Simulation summary

h-magnesium monoxide, pressurized to 4 GPa | DFT-r2SCAN | mean atomic volume 10.6 Å3/atom; vs experimental value: MgO (Fm-3m) at ambient pressure: volume 9.33 Å³/atom (diffraction)
intermetallic LaCoGa3 in I4mm | PET-OMat-S (machine-learned potential) | mean atomic volume 19.2 Å3/atom
intermetallic RuPt2 in I4/mmm | MS0 | mean atomic volume 14.3 Å3/atom
CdGa4Sb4Se in R3m | r2SCAN+SOC | mean atomic volume 28.9 Å3/atom
BaGeS2 in Pm | AM05 | mean atomic volume 25.6 Å3/atom
LaIrGa3 in Fmm2 | MACE-MPA-0 (machine-learned potential) | mean atomic volume 20.4 Å3/atom
GaAlN2 in Pmm2 | PET-OMat-S (machine-learned potential) | mean atomic volume 11.2 Å3/atom
Ga2Al4N3As3 in Cm, +1.6% uniaxial deformation along [100] | HISS (remark: doubtful: this method may have relaxed the cell to another structure than the given one) | mean atomic volume 16.2 Å3/atom
Mg3Nb2O8 in R-3m | r2SCAN+rVV10 | mean atomic volume 11.8 Å3/atom
Nb2OSe3 in P3m1 | r2SCAN+D3(BJ) | mean atomic volume 19.2 Å3/atom
HfZrN2O in I4mm | SCAN+rVV10 | mean atomic volume 17.3 Å3/atom
intermetallic TaPt2 in Immm, pressurized to 6 GPa | MACE-MPA-0 (machine-learned potential) | mean atomic volume 15.9 Å3/atom; vs experimental value: TaPt2 (Cmcm) at ambient pressure: volume 15.90 Å³/atom (diffraction)
Ga6P2AsSb3 in P3m1, +3.6% uniaxial deformation along [0001] | PET-MAD-S 1.6 (machine-learned potential) | mean atomic volume 25.4 Å3/atom
intermetallic YZr3Al8 in R3m | DFT-PBEsol | mean atomic volume 17.9 Å3/atom
Sn2S2SeTe in P3m1, -0.5% uniaxial strain along [1-100] | HSE06+D3(BJ) | mean atomic volume 24.3 Å3/atom
ruthenium nickel germanide (RuNi3Ge2) in P4mm | DFT-PBEsol | mean atomic volume 12.4 Å3/atom